DFT results

We ran RPBE on rock-salt PbTe (Fm-3m) and found that its polycrystalline longitudinal sound velocity is 2.899 km s⁻¹, its speed of sound (shear waves, polycrystal) is 1.711 km s⁻¹ and its elastic Debye temperature θ_D is 170.1 K. In experiments on it, the longitudinal speed of sound is 2900 m/s (NaCl type), the transverse speed of sound is 1559 m/s and the Debye temperature is 125 K (cubic, single crystal).
We ran MACE-MPA-0 (machine-learned potential) on L12 Pt3In (Pm-3m) and found that its polycrystalline longitudinal sound velocity is 3.921 km s⁻¹, its speed of sound (shear waves, polycrystal) is 1.844 km s⁻¹ and its elastic Debye temperature θ_D is 241.8 K. Measurements on it find a Debye temperature of 272 K (Cu3Au type, calorimetric, extrapolated to 0 K).
We ran PET-OMat-S (machine-learned potential) on B1 CrN (remark: not the ground state) and found that its polycrystalline longitudinal sound velocity is 7.826 km s⁻¹, its speed of sound (shear waves, polycrystal) is 4.672 km s⁻¹ and its elastic Debye temperature θ_D is 745.9 K.
We ran PET-OMat-S (machine-learned potential) on La3Al (Pm-3m) and found that its polycrystalline longitudinal sound velocity is 3.166 km s⁻¹, its speed of sound (shear waves, polycrystal) is 1.748 km s⁻¹ and its elastic Debye temperature θ_D is 184.9 K. Measurements on it find a Debye temperature of 160 K (single crystal, calorimetric, T^3 term of the low-temperature heat capacity in 5 T).